Calculated properties

1. Ta2MnAu9 [P4/mmm]: PET-OMat-S (machine-learned potential) atomic volume 17.9 Å³/atom
2. TiSnS3Se [Pm]: r2SCAN+D3(BJ) formation enthalpy -1.00 eV per atom
3. hexagonal HfPtAl [P-62c], neutral vacant aluminum site (Va_Al), supercell of 36 atoms: r²SCAN N(E) within ~0.4 eV of EF 0.430 states/eV per atom
4. tetragonal Ir4Co [I4/m]: SevenNet-l3i5 (machine-learned potential) elastic constant C44 170.2 GPa, Hill-averaged Poisson ratio 0.337, polycrystalline longitudinal sound velocity 4.854 km/s, polycrystalline transverse sound velocity 2.405 km/s, elastic-constant Debye temperature TD 334.1 K
5. tetragonal Co3Pd [I4/mmm], (100) surface plane, 5.4 Å thick layer: PBEsol+DMFT maximum long-time d-shell magnetic moment in the paramagnetic phase 1.877 μB, largest instantaneous d-shell magnetic moment 1.963 μB
6. Cd2Hg2Se3Te [R3m], Br substituting for Te, 1 in 4: r²SCAN unit-cell parameter a 4.448 Å, c-axis length 43.56 Å, average distance from the dopant site to its 4 nearest neighbors 3.036 Å, relative change in mean atomic volume 0.961 %
7. L12 Fe3Ge, silicon dopant on an iron site (Si_Fe), sublattice concentration 1/24: MACE-MPA-0 (machine-learned potential) ΔE_sub 0.17 eV
8. matlockite-type GdOCl, (100) surface plane, 7.8 Å thick layer: HSE magnetic moment per atom 2.33 μB per atom
9. triclinic In4AlBP4As2 [P1]: r2SCAN-L calculated E_gap 0.68 eV
10. tetragonal PuTe2 [P4/nmm], (100) surface plane, 10.9 Å thick layer: r²SCAN N(E) within ~0.2 eV of EF 0.592 states/eV per atom, spin polarisation near the Fermi level 92.40 %, maximum site-projected spin moment 5.053 μB
11. monoclinic Cd4S3Se [C2/m], (010) surface plane, 5.8 Å thick layer: SevenNet-0 (machine-learned potential) surface energy per unit area 0.57 J/m²
12. rhombohedral FrPbF3 [R3c], neutral vacant fluorine site (Va_F), supercell of 30 atoms: GGA-PBEsol net spin magnetization integrated over the cell 1 μB, maximum site-projected spin moment 0.191 μB
13. tetragonal SrTiO3 [I4/mcm]: DFT-LDA calculated largest Eg near the Fermi energy 1.865 eV, calculated energy gap between occupied and unoccupied states 1.865 eV; vs expt.: band gap = 3.22 eV (perovskite, single crystal, 8 K, photoluminescence)
14. monoclinic InGa2AlS6 [C2/c]: GGA-PBEsol (remark: doubtful) hole conductivity effective mass (directional harmonic mean) 0.443 m_e
15. orthorhombic ScInN2 [Pmma], (010) surface plane, 8.1 Å thick layer: HISS calculated E_gap 1.19 eV
16. tetragonal Hf2Pd3Ag [P4mm], (110) surface plane, 7.3 Å thick layer: r²SCAN average nearest-neighbour interatomic distance 2.711 Å, extent of the slab's atomic coordinates along the surface normal 4.957 Å, minimum atomic pair distance r_min 2.661 Å
17. rhombohedral CaTiO3 [R-3], neutral antisite calcium on the titanium sublattice (Ca_Ti), 40-atom supercell, referenced to the pure elements: r²SCAN defect formation energy 6.78 eV
18. rhombohedral BaPd2Au [R-3m], (10-10) surface plane, 6.7 Å thick layer: GGA-PBEsol E_vac − EF 3.41 eV
19. alpha-Cu3V2O8, cobalt dopant on a vanadium site (Co_V), sublattice concentration 1/4: HSE (remark: doubtful) net spin magnetization integrated over the cell 2 μB, maximum site-projected spin moment 2.660 μB
20. tetragonal Sr2Ca2Bi2S [I4/mmm], (100) surface plane, 5.2 Å thick layer: r²SCAN surface energy per unit area 0.48 J/m²
21. rhombohedral Mg2La3Al7 [R-3m], zinc dopant on an aluminum site (Zn_Al) (7-fold site), sublattice concentration 1/28: HSE N(E) within ~0.4 eV of EF 0.307 states/eV per atom
22. tetragonal RbReO4 [I41/a], (001) surface plane, 9.7 Å thick layer: BEEF-vdW EA 3.39 eV
23. monoclinic Pb2CdSeTe2 [C2/m], (110) surface plane, 8.3 Å thick layer: HISS (remark: doubtful: it includes the strain energy of another functional's geometry) surface energy per unit area 0.16 J/m²
24. orthorhombic Ta7Mo [Pmmm], vanadium dopant on a tantalum site (site 4 of 5), sublattice concentration 1/28: r2SCAN+SOC N(E) within ~0.4 eV of EF 1.141 states/eV per atom